DFT results

BeCdZn2Se4 in Pmm2 was studied in DD-PBE0, where its theoretical min. direct gap equals 2.444 eV.
Within r2SCAN, InO3Sb in R3m (at 3 GPa) is found to have a theoretical min. direct gap of 4.134 eV.
Within sX-LDA, O2SSc2 in P-3m1 is found to have a theoretical min. direct gap of 3.564 eV.
Al4GeHfO10 in Amm2 was studied in WC, where its theoretical min. direct gap equals 4.057 eV.
orthorhombic tridymite (O2Si) in C2221 (-1% biaxial strain in the (100) plane) was studied in r2SCAN, where its theoretical min. direct gap equals 6.386 eV. As measured, unstrained O2Si (P42/mnm) has an optical gap of 8.75 eV (single crystal, 290 K, optical absorption threshold).
As4Ga2SnZn in I-42m (on the lattice of CdGa2SnAs4) was studied in HSE06, where its theoretical min. direct gap equals 0.592 eV.
Within rVV10, Ge2S3 in R-3 (+2% uniaxial strain along [0001]) is found to have a theoretical min. direct gap of 0.467 eV.
Within r2SCAN, Cl3In in R-3 (at 3 GPa) is found to have a theoretical min. direct gap of 4.234 eV.
PbAl2Si2O8 in P-3 was studied in HSE06, where its theoretical min. direct gap equals 5.740 eV.
Within HSE06, In2Ga2AlSb5 in R3m is found to have a theoretical min. direct gap of 0.309 eV.
Within PBEsol, BiCsF6Rb2 in R3 (+1% biaxial strain in the (0001) plane) is found to have a theoretical min. direct gap of 4.880 eV.
ordered In0.4Ga0.4Al0.2N in R3m was studied in PBEsol, where its theoretical min. direct gap equals 0.484 eV.
Within DD-RSH-CAM, ordered CdS0.75Se0.25 in P-4m2 is found to have a theoretical min. direct gap of 2.400 eV.
AuLaO2 in R-3m (at 12 GPa) was studied in HSE06, where its theoretical min. direct gap equals 3.647 eV.
BiRhZr in F-43m (-2% biaxial strain in the (001) plane) was studied in optB88-vdW, where its theoretical min. direct gap equals 1.068 eV.
Within rVV10, ordered Si0.75Ge0.25TeI in P1 (-0.75% biaxial strain in the (010) plane) is found to have a theoretical min. direct gap of 0.300 eV.
Within vdW-DF, AlAsGaN in Cc is found to have a theoretical min. direct gap of 0.775 eV.
Within DSH, BaIn2O4 in Fd-3m (at 1.5 GPa) is found to have a theoretical min. direct gap of 4.494 eV. Experiment gives BaIn2O4 (monoclinic, P21/c) at ambient pressure a band gap of 2.8 eV (powder, diffuse reflectance).
Within r2SCAN, SrCu2SiS3Se in P1 (+1.6% biaxial strain in the (001) plane, other dimensions held) is found to have a theoretical min. direct gap of 1.810 eV.
Cd2SnSiP4 in I-4 (+1.2% biaxial strain in the (110) plane) was studied in HISS+SOC, where its theoretical min. direct gap equals 2.243 eV.
SrCaAg2P2 in P-3m1 was studied in TASK, where its theoretical min. direct gap equals 1.265 eV.
In2N4ScY in C2/m (+2.4% biaxial strain in the (001) plane, other dimensions held) was studied in HSE06, where its theoretical min. direct gap equals 2.818 eV.
Within HSE06, scheelite-type O4VY in I41/a (-3% biaxial strain in the (100) plane, other dimensions held) is found to have a theoretical min. direct gap of 4.411 eV. As measured, unstrained O4VY (I41/amd) has a band gap of 3.5 eV (host of activated phosphor).
orpiment (As2S3) was studied in optB86b-vdW, where its theoretical min. direct gap equals 2.091 eV. In the lab, As2S3 (phase not stated) shows a smallest direct gap of 2.9 eV (single crystal, 10 K, strong direct-transition edge, optical absorption).